Calculated properties

compound, symmetry, system, theory, calculated bandgap energy [eV], experimental value
intermetallic OsCuAl, "P4/nmm, no. 129", -, HSE, 0.00, -
NaLaHfO4 (sodium lanthanum hafnium oxide), "P4/nmm, no. 129", fixed NaLaTiO4 cell, HSE, 4.76, -
K2MgGeTe4, I-42m, -, HISS, 1.77, -
PbCd5SSe5, "R3, no. 146", -, HSE, 1.13, -
Ge3Si11, "R3m, no. 160", -, r2SCAN+SOC, 0.67, -
Ca3CdF8 (calcium cadmium fluoride), "Pm-3m, no. 221", -, HISS+SOC, 8.45, -
M-yttrium tantalate, "C2/c, no. 15", -, HSE, 5.74, "optical gap = 5.0 eV (single crystal, absorption edge from Tauc plots of polarized transmittance)"
BeZn2Te3 (beryllium zinc telluride), "Cmc21, no. 36", -, B1WC, 2.71, -
Sc2GaAlN4 (scandium gallium aluminum nitride), "P4/mmm, no. 123", under 2.5 GPa, M08-HX, 4.77, -
Zn2PBr, "P-4m2, no. 115", -, HSE, 2.46, -
AuGaI4 (gold gallium iodide), "I-4, no. 82", fixed AgGaI4 cell, GW (G0W0@r2SCAN), 3.46, -
CoC2N2S2, "P-1, no. 2", -, HSE, 2.35, "CoC2N2S2 (C2/m): band gap = 3.2 eV (powder, diffuse reflectance)"